VCoB₃ (Cmcm, #63) | r²SCAN | unscreened plasma frequency: 3.63 eV | √⟨v_F²⟩: 3.39 ×10⁵ m/s | electrical resistivity times electron MFP: 13.8 ×10⁻¹⁶ Ω m² | minimum plasma frequency: 2.70 eV | Drude plasma energy (maximum over directions): 4.11 eV | product of bulk resistivity and mean free path (ρ0λ) along the optimal axis: 10.6 ×10⁻¹⁶ Ω m²
Zr₂TiIr₃ (Imma, #74) | r²SCAN | unscreened plasma frequency: 3.34 eV | √⟨v_F²⟩: 4.12 ×10⁵ m/s | electrical resistivity times electron MFP: 22.1 ×10⁻¹⁶ Ω m² | minimum plasma frequency: 3.26 eV | Drude plasma energy (maximum over directions): 3.45 eV | product of bulk resistivity and mean free path (ρ0λ) along the optimal axis: 19.8 ×10⁻¹⁶ Ω m²
HfTiZn (I4mm) | r²SCAN | unscreened plasma frequency: 3.92 eV | √⟨v_F²⟩: 3.54 ×10⁵ m/s | electrical resistivity times electron MFP: 12.1 ×10⁻¹⁶ Ω m² | minimum plasma frequency: 3.16 eV | Drude plasma energy (maximum over directions): 4.25 eV | product of bulk resistivity and mean free path (ρ0λ) along the optimal axis: 10.3 ×10⁻¹⁶ Ω m²
Ti₆Pd₅Au (Immm, #71) | r²SCAN | unscreened plasma frequency: 4.62 eV | √⟨v_F²⟩: 4.08 ×10⁵ m/s | electrical resistivity times electron MFP: 9.92 ×10⁻¹⁶ Ω m² | minimum plasma frequency: 4.18 eV | Drude plasma energy (maximum over directions): 5.23 eV | product of bulk resistivity and mean free path (ρ0λ) along the optimal axis: 8.06 ×10⁻¹⁶ Ω m²
Ti₂Ni₃Ir₃ (Pmmm, #47) | r²SCAN | unscreened plasma frequency: 3.81 eV | √⟨v_F²⟩: 3.73 ×10⁵ m/s | electrical resistivity times electron MFP: 14.0 ×10⁻¹⁶ Ω m² | minimum plasma frequency: 3.63 eV | Drude plasma energy (maximum over directions): 4.10 eV | product of bulk resistivity and mean free path (ρ0λ) along the optimal axis: 12.3 ×10⁻¹⁶ Ω m²
Ru (Fm-3m, #225) | r²SCAN | unscreened plasma frequency: 10.80 eV | √⟨v_F²⟩: 7.60 ×10⁵ m/s | electrical resistivity times electron MFP: 3.49 ×10⁻¹⁶ Ω m²; vs measured: Ru (P63/mmc): product of resistivity and mean free path 5.06 10⁻¹⁶ Ω m² (film, by Fuchs' model, Fuchs-Sondheimer fit of resistivity against thickness)
Ba₃In₂Ga₃ (P6₃/mmc, #194) | r²SCAN | unscreened plasma frequency: 2.20 eV | √⟨v_F²⟩: 3.74 ×10⁵ m/s | electrical resistivity times electron MFP: 42.3 ×10⁻¹⁶ Ω m² | minimum plasma frequency: 1.79 eV | Drude plasma energy (maximum over directions): 2.85 eV | product of bulk resistivity and mean free path (ρ0λ) along the optimal axis: 28.0 ×10⁻¹⁶ Ω m²
Ti₂Ni₂Sn (P4₂/mnm, #136) | r²SCAN | unscreened plasma frequency: 1.90 eV | √⟨v_F²⟩: 2.09 ×10⁵ m/s | electrical resistivity times electron MFP: 32.5 ×10⁻¹⁶ Ω m² | minimum plasma frequency: 1.79 eV | Drude plasma energy (maximum over directions): 2.09 eV | product of bulk resistivity and mean free path (ρ0λ) along the optimal axis: 28.8 ×10⁻¹⁶ Ω m²